First-principles data

DFT-r2SCAN gives half-Heusler MgCuSb in F-43m (+1.5% biaxial strain in the (001) plane) a DOS within ~0.2 eV of E_F of 0.100 states/eV per atom.
DFT-PBE predicts that a nanosheet of GeIn₂S₂Te₂ (cell parameters taken from GeBi₂S₂Te₂) has a DOS within ~0.2 eV of E_F of 0.279 states/eV per atom.
WC predicts that trigonal CNbV in No. 156 has a DOS within ~0.2 eV of E_F of 0.575 states/eV per atom and a ⟨v_F⟩ of 2.370 10⁵ m/s.
In experiments on Co (Fm-3m), the Young's modulus is 199.7 GPa (β (fcc), 298 K) and the C11 is 225 GPa (298 K). In experiments on Co (P63/mmc), the shear modulus is 76.532 GPa. DFT-r2SCAN gives cubic Co in No. 225 a DOS within ~0.2 eV of E_F of 0.642 states/eV per atom, a ⟨v_F⟩ of 5.466 10⁵ m/s, a spin polarisation near the Fermi level of -60.40 %, a G_Hill of 110.0 GPa, a modulus of elasticity (Hill average) of 281.5 GPa and a stiffness matrix element C11 of 288.7 GPa.
WC predicts that tetragonal ClCuINa in No. 123 has a DOS within ~0.2 eV of E_F of 0.123 states/eV per atom.
DFT-PBE gives orthorhombic IrLa₂Sn₄ in No. 38 (biaxially strained by +3% in the (010) plane, cell otherwise fixed) a DOS within ~0.2 eV of E_F of 0.587 states/eV per atom, a strain energy E_s of 20.83 meV atom⁻¹ and a direction-averaged in-plane stress σ_ip (positive for tension) of 3.819 GPa.
AM05 predicts that ZrNi3 in Pm-3m (remark: doubtful: the average over energy may be far from the value at the Fermi level itself, and can even change the other way) has a DOS within ~0.2 eV of E_F of 1.201 states/eV per atom and a ⟨v_F⟩ of 1.156 10⁵ m/s.
PW91 gives CoNi3Ge2Si2 in Pm (on the lattice of CoPt3Ge2Si2) a DOS within ~0.2 eV of E_F of 0.402 states/eV per atom.
DFT-r2SCAN gives orthorhombic AlCuRuW in No. 47 (under an applied pressure of 5 GPa) a DOS within ~0.2 eV of E_F of 0.406 states/eV per atom and a ⟨v_F⟩ of 5.622 10⁵ m/s.
As measured, unstrained Fe0.25Ni0.75 (Pm-3m) has an ordered moment of 3.1 μB (single crystal, for Fe, 300 K, atomically ordered, neutron scattering). DFT-PBEsol gives L12 FeNi₃ in No. 221 (+2% (001) biaxial strain) a DOS within ~0.2 eV of E_F of 0.770 states/eV per atom, a spin polarisation near the Fermi level of -59.49 %, a largest on-site spin moment of 2.850 Bohr magnetons, a strain energy E_s of 6.855 meV atom⁻¹ and a direction-averaged in-plane stress σ_ip (positive for tension) of 4.984 GPa.
DFT-r2SCAN gives rhombohedral C₃Ge₂ in No. 166 (cell parameters taken from Si₂C₃) a DOS within ~0.2 eV of E_F of 0.145 states/eV per atom.
DFT-r2SCAN predicts that a nanosheet of SeTeW (uniaxially strained by +3% along a shortest lattice vector) has a DOS within ~0.2 eV of E_F of 0.154 states/eV per atom.
DFT-PBEsol predicts that trigonal C₄MoSi₃ in No. 156 (sheared by +3% between the [11-20] and [1-100] axes) has a DOS within ~0.2 eV of E_F of 0.271 states/eV per atom, a strain energy E_s of 3.576 meV atom⁻¹ and a τ_shear of 3.711 GPa.
In the lab, Ti (P63/mmc) shows a shear modulus of 43 GPa (approximate) and a Young's modulus of 103 GPa (298 K, wire). revPBE gives Ti in Fm-3m a DOS within ~0.2 eV of E_F of 1.771 states/eV per atom, a ⟨v_F⟩ of 3.249 10⁵ m/s, a G_Hill of 33.48 GPa, a modulus of elasticity (Hill average) of 91.08 GPa, a stiffness matrix element C11 of 126.6 GPa and a stiffness matrix element C12 of 99.60 GPa.
AM05 gives orthorhombic GeSi₃TaTi₃ in No. 25 (biaxially strained by +2.4% in the (001) plane, cell otherwise fixed) a DOS within ~0.2 eV of E_F of 0.630 states/eV per atom.
DFT-PBE gives hexagonal GaPbTi₆ in No. 187 (+3% axial strain along [11-20] at fixed cross-section) (remark: doubtful) a DOS within ~0.2 eV of E_F of 0.968 states/eV per atom.
DFT-PBEsol gives hexagonal Cr₃Pt in No. 194 a DOS within ~0.2 eV of E_F of 1.182 states/eV per atom and an energy relative to the Pm-3n phase of 14.85 meV atom⁻¹.
DFT-PBE gives rhombohedral Co₃NiSi₄ in No. 146 (uniaxial [1-100] strain of -1.5%) a DOS within ~0.2 eV of E_F of 0.403 states/eV per atom, a strain energy E_s of 2.294 meV atom⁻¹ and a σ (uniaxial, tension positive) of -4.451 GPa.
DFT (LDA) predicts that tetragonal Pb₂S₂TeZn in No. 107 (under an applied pressure of 6 GPa) has a DOS within ~0.2 eV of E_F of 0.212 states/eV per atom.
DFT (LDA) gives hexagonal N₃Ru₂Ta in No. 187 a DOS within ~0.2 eV of E_F of 0.961 states/eV per atom.
DFT-r2SCAN predicts that orthorhombic HfSi₄Ti₃ in No. 25 has a DOS within ~0.2 eV of E_F of 0.464 states/eV per atom.
GFN1-xTB (tight binding) predicts that PbSi4C3Ge2 in R3m (at 8 GPa) has a DOS within ~0.2 eV of E_F of 0.158 states/eV per atom.
DFT-PBEsol gives hexagonal GeNi₂ in No. 194 (under an applied pressure of 6 GPa) a DOS within ~0.2 eV of E_F of 0.581 states/eV per atom.
DFT (LDA) gives rhombohedral AsB₂Ga₂N₃ in No. 160 (under an applied pressure of 1 GPa) a DOS within ~0.2 eV of E_F of 0.094 states/eV per atom.